TbB4 (P4/mbm): theory against experiment

Bulk modulus: calculated: GGA-PBEsol 188 GPa; r²SCAN+D4 189 GPa; AM05 188 GPa; r²SCAN 186 GPa; GGA-PBE 180 GPa; B3LYP 180 GPa; revTPSS 187 GPa; r²SCANh 188 GPa; DFT-LDA 198 GPa; revPBE+D3 188 GPa; HSE 188 GPa; RPBE 172 GPa; PBE0 189 GPa; PBE+D3 188 GPa | lab: 176.1 GPa (powder, 295 K, diamond-cell XRD to 10 GPa)
Volume: calculated: RPBE 10.42 Å³/atom; vdW-DF3-opt2 10.07 Å³/atom; GGA-PBE 10.21 Å³/atom; vdW-DF-cx 10.12 Å³/atom; rev-vdW-DF2 10.11 Å³/atom; GGA-PBEsol 10 Å³/atom; PBE0 10.1 Å³/atom; HSE 10.1 Å³/atom; DFT-LDA 9.75 Å³/atom; r²SCAN+rVV10 10.13 Å³/atom; LAK 10.28 Å³/atom; r²SCAN 10.17 Å³/atom; PBE+D3 9.97 Å³/atom; revTPSS 10.02 Å³/atom | lab: 10.25 Å³/atom (diffraction); 10.22 Å³/atom (diffraction)